{"compound": "TmAu₂", "space_group": "I4/mmm", "method": "vdW-DF3-opt2", "unit cell dimension a [Å]": 3.663, "lattice parameter c [Å]": 8.913, "expt.": "a = 3.644, c = 8.896 Å (diffraction)"}
{"compound": "theta-CuAl₂", "method": "rev-vdW-DF2", "unit cell dimension a [Å]": 6.065, "lattice parameter c [Å]": 4.824, "expt.": "a = 6.063, c = 4.872 Å (CuAl2 type (tI12))"}
{"compound": "Tl3AsS4", "space_group": "Pnma", "method": "vdW-DF-cx", "unit cell dimension a [Å]": 8.826, "b-axis length [Å]": 10.704, "lattice parameter c [Å]": 9.052, "expt.": "a = 8.894, b = 10.855, c = 9.079 Å (diffraction, on the paper's own axes)"}
{"compound": "NaAsS₂", "space_group": "P2₁/c", "method": "r2SCAN+D4", "unit cell dimension a [Å]": 5.796, "b-axis length [Å]": 11.367, "lattice parameter c [Å]": 5.575, "unit-cell angle β [°]": 91.69}
{"compound": "orthorhombic CoP", "method": "OFR2", "unit cell dimension a [Å]": 5.026, "b-axis length [Å]": 3.252, "lattice parameter c [Å]": 5.499, "expt.": "a = 5.076, b = 3.281, c = 5.599 Å (diffraction, on the paper's own axes)"}
{"compound": "V₄O₇", "space_group": "P1̄", "method": "vdW-DF2", "unit cell dimension a [Å]": 5.646, "b-axis length [Å]": 6.925, "lattice parameter c [Å]": 7.135, "angle between the b and c axes [°]": 64.47, "unit-cell angle β [°]": 70.74, "interaxial angle gamma [°]": 75.36, "expt.": "a = 5.504 Å (four-circle X-ray diffraction, on the paper's own axes)"}
{"compound": "B20 RuGe", "space_group": "P213", "method": "DFT (LDA)", "unit cell dimension a [Å]": 4.798, "expt.": "a = 4.85 Å (cubic)"}
{"compound": "CsLaP₄O₁₂", "space_group": "P2₁", "method": "PBE+D3", "unit cell dimension a [Å]": 7.268, "b-axis length [Å]": 9.343, "lattice parameter c [Å]": 8.876, "unit-cell angle β [°]": 99.38}
{"compound": "chalcopyrite AgGaSe₂", "space_group": "I4̄2d", "method": "PBE0", "unit cell dimension a [Å]": 6.026, "lattice parameter c [Å]": 11.046, "expt.": "a = 5.985, c = 10.9 Å (chalcopyrite, 298 K)"}
{"compound": "pyrite-type OsTe₂", "method": "SCAN", "unit cell dimension a [Å]": 6.385, "expt.": "a = 6.398 Å (pyrite type (C2))"}
{"compound": "NaVSi2O6", "space_group": "C2/c", "method": "vdW-DF2", "unit cell dimension a [Å]": 9.864, "b-axis length [Å]": 8.860, "lattice parameter c [Å]": 5.404, "unit-cell angle β [°]": 106.81, "expt.": "a = 9.634, b = 8.741, c = 5.296 Å (on the paper's own axes)"}
{"compound": "A15 Mo₃Si", "method": "r2SCAN+D3", "unit cell dimension a [Å]": 4.863, "expt.": "a = 4.89 Å"}